Os2Ge3 (space group P-4c2) by r2SCAN → volume per atom 15.5 Å³ per atom; vs experiment: volume = 15.02 Å³/atom (diffraction)
ThBe13 (space group Fm-3c) by r2SCAN → volume per atom 9.9 Å³ per atom; vs experiment: volume = 10.03 Å³/atom (diffraction)
thallium indium sulfide-III by r²SCAN+rVV10 → volume per atom 23.7 Å³ per atom; vs experiment: volume = 23.63 Å³/atom (diffraction)
SrGeSe2 (space group P2_1/c) by r2SCAN → volume per atom 28.8 Å³ per atom
GaVF6 (space group R-3) by r²SCAN+rVV10 → volume per atom 11.6 Å³ per atom
Dy2(CN2)NBr (space group Cmmm) by r²SCAN+rVV10 → volume per atom 15.8 Å³ per atom
CrZrO4 (space group I4_1/a) by r²SCAN+U → volume per atom 10.5 Å³ per atom
K3AlO3 (space group C2/m) by HSE06 → volume per atom 17.4 Å³ per atom
CdNb2O6 (space group Pbcn) by HSE06 → volume per atom 12.2 Å³ per atom
sillenite-type Bi12GeO20 by r2SCAN → volume per atom 16.0 Å³ per atom; vs experiment: volume = 15.82 Å³/atom (diffraction)
Rb2GeS3 (space group C2/m) by r²SCAN+rVV10 → volume per atom 30.0 Å³ per atom; vs experiment: volume = 30.40 Å³/atom (296 K, diffraction)
Hf2Pd3P3 (space group Pnma) by PBEsol → volume per atom 15.8 Å³ per atom
BaCaMgP2 (space group Cmc2_1) by HSE06 → volume per atom 26.0 Å³ per atom
Zn2VN3 (space group Cmc2_1) by r2SCAN → volume per atom 11.5 Å³ per atom
Sc2Cu17 (space group P6_3/mmc) by r2SCAN → volume per atom 12.9 Å³ per atom
Sr2Pd3Bi5 (space group Cmc21) by r²SCAN+rVV10 → volume per atom 25.9 Å³ per atom
SrGa2As2 (space group P2/m) by r2SCAN → volume per atom 24.4 Å³ per atom
PdSn4 (space group Ccce) by r²SCAN+rVV10 → volume per atom 23.7 Å³ per atom; vs experiment: volume = 23.55 Å³/atom (diffraction)
Zr9Re4P (space group P63/mmc) by r2SCAN → volume per atom 19.9 Å³ per atom
CsCuO (space group Cmcm) by r2SCAN → volume per atom 26.1 Å³ per atom; vs experiment: volume = 25.60 Å³/atom (diffraction)
Nd3Mg4In4 (space group Immm) by r²SCAN+rVV10 → volume per atom 25.9 Å³ per atom
SrCaPb (space group Pnma) by HSE06 → volume per atom 36.1 Å³ per atom; vs experiment: volume = 35.84 Å³/atom (diffraction)
CuAu-I In0.5Al0.5As by r2SCAN → volume per atom 25.5 Å³ per atom
anti-Ruddlesden-Popper Ca4Sb2O (space group I4/mmm) by r2SCAN → volume per atom 25.5 Å³ per atom; vs experiment: volume = 25.53 Å³/atom (diffraction)
Ba6O5 (space group C2/m) by r2SCAN → volume per atom 23.7 Å³ per atom
SrPd4Ag8 (space group I4/mmm) by r2SCAN → volume per atom 18.3 Å³ per atom
Rb2AgRhBr6 (space group P-3m1) by r²SCAN+rVV10 → volume per atom 30.6 Å³ per atom
Ho2Ir2Si (space group Immm) by r2SCAN → volume per atom 19.3 Å³ per atom
Ti4NbIn3 (space group I4/mmm) by r2SCAN → volume per atom 18.4 Å³ per atom
LaCd6 (space group I4/mmm), no spin by r2SCAN → volume per atom 23.4 Å³ per atom
ordered ZnSn0.5Si0.5As2 (space group I-4) by r2SCAN → volume per atom 23.3 Å³ per atom
SrAl9ZrO15(BO3) (space group P6_3/m) by r2SCAN → volume per atom 9.4 Å³ per atom